At the BEEF-vdW level, orthorhombic TaNbMo₈ (#65) (biaxial ε∥ = -1%, (001) plane) shows a density of states within about 0.2 eV of the Fermi level of 0.496 states/eV per atom, an energy relative to the unstrained cell of 4.250 meV/atom and a mean in-plane stress, positive in tension of -3.984 GPa.
According to LDA, cubic TiFeIrZn (#216) has an elastic Debye temperature of 388.9 K.
According to HSE06, CsGaS₂-mC16 has a theoretical band gap of 4.30 eV.
At the r2SCAN level, tetragonal LaAg₃Ga (#107) shows a density of states within about 0.2 eV of the Fermi level of 0.663 states/eV per atom, a Drude plasma energy (mean over directions) of 4.775 eV, a Drude plasma energy (in the basal plane) of 4.747 eV, a Drude plasma energy (along c) of 4.830 eV, a resistivity times mean free path, ρλ (mean over directions) of 12.27 10⁻¹⁶ Ω m² and a resistivity times mean free path, ρλ (in the basal plane) of 11.56 10⁻¹⁶ Ω m².
According to r2SCAN, rhombohedral Rb₃ScCl₆ (#148) (remark: doubtful) has a hole mass (harmonic mean over directions) of 4.605 m_e.
At the r2SCAN level, tetragonal BeZn₄S₅ (#119) (biaxial ε∥ = -1.2%, (001) plane) shows a strain normal to the (001) plane of 1.306 %.
At the HSE06 level, orthorhombic Cr₄N (#65) (remark: doubtful: it relaxed to a cell whose proportions differ from the given one's by over 8%) shows a formation energy of 0.80 eV per atom.
At the PET-OMat-S+D3(BJ) (machine-learned potential) level, monoclinic Cd₂Sn₂NAs₃ (#5) shows a volume of 24.4 Å³ per atom.
At the r2SCAN level, MnGa2In6 (P-62m) shows a lowest optical phonon at the zone centre (negative if imaginary) of 34.76 cm⁻¹.
At the PBEsol level, orthorhombic Ti₆Nb₂VZn₃ (#65) (biaxial ε∥ = -1.2%, (001) plane) shows a lowest optical phonon at the zone centre (negative if imaginary) of 50.19 cm⁻¹.
At the r2SCAN+rVV10 level, LaFBr2 (P63/mmc) (+0.75% uniaxial strain along [11-20]) shows a volume of 26.8 Å³ per atom.
According to r2SCAN+rVV10, MoRu2Ni (P-6m2) (at 6 GPa) has a density of states within about 0.2 eV of the Fermi level of 1.212 states/eV per atom and a mean Fermi velocity of 3.335 10⁵ m/s.
At the HSE06 level, trigonal CdSn₂Se₃ (#164) shows a theoretical smallest direct gap of 0.382 eV.
At the PBEsol level, rhombohedral In₃GaP₂Sb₂ (#160) (biaxial ε∥ = +3.6%, (0001) plane) shows a lowest optical phonon at the zone centre (negative if imaginary) of 30.73 cm⁻¹.
At the optB86b-vdW level, TaIrPtZn (I-4m2) shows a density of states within about 0.2 eV of the Fermi level of 0.281 states/eV per atom and a mean Fermi velocity of 3.148 10⁵ m/s.
In experiments on SiC (3-layer polytype, F-43m), the highest zone-centre phonon is 795 cm⁻¹ (Raman). At the PBEsol level, orthorhombic carborundum (SiC) (#25) (remark: without LO-TO splitting) shows a highest zone-center phonon frequency of 877 cm⁻¹.